Simulation summary

With PBEsol+D3(BJ), we obtain for ordered GeS0.5Se1.5 (space group Cm, No. 8) a volume per atom of 24.9 Å³ per atom.

Calculations on Al6AuCa (space group P4/mmm, No. 123) with r²SCAN yield a phonon contribution to the basal-plane electrical resistivity at 300 K of 9.668 μΩ cm, a c-axis electron-phonon resistivity at 300 K of 16.87 μΩ cm, a λ of 0.187 and an electron mean free path λ (300 K) of 24.89 nm.

With r²SCAN, we obtain for Pd3Mn (space group R-3m, No. 166) a volume per atom of 14.8 Å³ per atom. Experimentally, Pd3Mn (I4/mmm) has a volume of 14.83 Å³/atom (diffraction).

Calculations on Ti2MoPd (space group Fm-3m) with LDA yield a volume per atom of 14.6 Å³ per atom.

With r2SCANh, we obtain for AgNCO (space group P2_1/m, No. 11) (-4.5% uniaxial deformation along [100], cell otherwise fixed) a calculated band gap Eg of 4.16 eV.

Calculations on AlGa2Ir3 (space group P4/mmm, No. 123) with HSE06 yield a volume per atom of 13.6 Å³ per atom.

Calculations on ordered ZnS0.6Te0.4 (space group R3m, No. 160) with GAM yield a volume per atom of 24.8 Å³ per atom.

Calculations on SiSTe (space group P2_1/c, No. 14) with BEEF-vdW yield a hole eff. mass (directional harmonic avg.) of 1.910 m_e.

With SevenNet-l3i5 (machine-learned potential), we obtain for ScZnCsF6 (space group P312, No. 149) a lowest optical phonon frequency at Γ (imaginary shown as negative) of 54.47 cm⁻¹.

Calculations on ordered MgS0.5Se0.25Te0.25 (space group Pm, No. 6) with PBEsol yield a compression modulus of 48 GPa.

Calculations on ordered MgSi0.75Ge0.25N2 (space group P1, No. 1) (uniaxially strained by +2.4% along [010]) with r²SCAN yield a lowest optical phonon frequency at Γ (imaginary shown as negative) of 192.8 cm⁻¹, an average electronic part of the relative permittivity of 4.224 and a static refractive index n(0) averaged over directions of 2.055.

With r²SCAN, we obtain for TlLiO2 (space group P3m1, No. 156) a hole eff. mass (directional harmonic avg.) of 1.023 m_e.

With SOGGA11, we obtain for Sn2GeSe3 (space group P3m1, No. 156) (remark: doubtful) an E_f of -0.33 eV per atom.

Calculations on Ca3Si5 (space group P-62m) with HSE06 yield a lowest optical phonon frequency at Γ (imaginary shown as negative) of 142.1 cm⁻¹.

With evGW0@PBEsol, we obtain for Cu2Sc2SO3 (space group Cm) a calculated direct gap Eg,dir of 2.866 eV.

Calculations on AlPO4 (space group F-43m, No. 216) (constrained to the AlVO4 lattice) with HSE06 yield a calculated direct gap Eg,dir of 6.111 eV.

Calculations on Y2GeBr2 (space group R-3m, No. 166) with r2SCAN+D3(BJ) yield a hole eff. mass (directional harmonic avg.) of 0.552 m_e.

With r²SCAN, we obtain for PbSnC3Si3 (space group Pm, No. 6) a vt (polycrystal) of 2.463 km s⁻¹ and a ΘD (elastic) of 323.0 K.

Calculations on Al3Ag (space group P2_1/m, No. 11) with r²SCAN yield an a-axis length of 5.625 Å, a b of 2.901 Å, a length of lattice vector c of 8.402 Å, a ρ of 4.823 g/cm3, a mean nearest-neighbour distance of 2.781 Å and a lattice parameter β (conventional cell) of 108.5 degrees.

With r²SCAN, we obtain for V2Pd5Pt (space group I4/mmm) a ρ of 11.79 g/cm3, a mean nearest-neighbour distance of 2.736 Å, an a-axis length of 5.471 Å, a length of lattice vector c of 7.805 Å, an average bond length from Pt to its 12 closest atoms of 2.744 Å and an average bond length from Pd to its 12 closest atoms of 2.744 Å.

Calculations on ordered AuInSe0.5S1.5 (space group Cm, No. 8) with PBEsol yield a lowest optical phonon frequency at Γ (imaginary shown as negative) of 40.79 cm⁻¹, an average electronic part of the relative permittivity of 6.800 and a static refractive index n(0) averaged over directions of 2.608.

Calculations on delta-WC (uniaxially strained by +1.6% along [0001]) with WC yield an electronic density of states near the Fermi level (within about 0.2 eV) of 0.139 states/eV per atom.

Calculations on ordered Al2S2Te0.5Se0.5 (space group Imm2, No. 44) with MACE-MPA-0+D3(BJ) (machine-learned potential) yield an E_f of -0.98 eV per atom.

With PBEsol, we obtain for V4SiSe8 (space group F-43m, No. 216) a lowest optical phonon frequency at Γ (imaginary shown as negative) of 75.88 cm⁻¹.

Calculations on MoTaCN (space group P-3m1, No. 164) with r²SCAN yield a phonon contribution to the basal-plane electrical resistivity at 300 K of 34.85 μΩ cm, a c-axis electron-phonon resistivity at 300 K of 38.21 μΩ cm, a λ of 0.314 and an electron mean free path λ (300 K) of 8.307 nm.

Calculations on PtGe2 (space group Pnnm) with PBEsol yield an electronic density of states near the Fermi level (within about 0.2 eV) of 0.369 states/eV per atom.

With MS-PBEl, we obtain for AlAuTi (space group P-62m, No. 189) a volume per atom of 16.6 Å³ per atom.

Calculations on TlNa2PS4 (space group I-42m, No. 121) with BEEF-vdW yield an E_f of -0.82 eV per atom.

Calculations on SnGe2O6 (space group Ima2) with PBEsol yield a hole eff. mass (directional harmonic avg.) of 2.896 m_e.

Calculations on double perovskite WCdBa2O6 with PBEsol (remark: without LO-TO splitting) yield a highest-frequency Γ mode without LO–TO splitting of 835 cm⁻¹. In the lab, WCdBa2O6 (Fm-3m) shows a highest zone-centre phonon of 845 cm⁻¹ (powder, Raman).

With EAM (force field), we obtain for W5TaTi2 (space group C2/m, No. 12) (+4.5% isotropic strain within the (001) plane) (remark: without LO-TO splitting) a highest-frequency Γ mode without LO–TO splitting of 285 cm⁻¹.

With HSE03, we obtain for Co8RhNi (space group P4/m, No. 83) a calculated band gap Eg of 0.00 eV.